| Compound | Symmetry | System | expt. | Method | Remark | Highest Γ-point phonon frequency [cm-1] |
|---|---|---|---|---|---|---|
| rhombohedral VTi4CN4 | R3m, No. 160 | - | - | GFN1-xTB (tight binding) | without LO-TO splitting | 563 |
| cubic GaIr3 | Pm-3m, No. 221 | - | - | PBEsol | without LO-TO splitting | 200 |
| wurtzite SiC | - | +1.5% biaxial strain in (0001), no Poisson relaxation | unstrained SiC (3-layer polytype, F-43m): highest zone-centre phonon 795 cm⁻¹ (Raman) | non-SCC DFTB (tight binding) | without LO-TO splitting | 746 |
| monoclinic As2S3 | C2/m, No. 12 | - | - | SevenNet-l3i5+D3(BJ) (machine-learned potential) | without LO-TO splitting | 360 |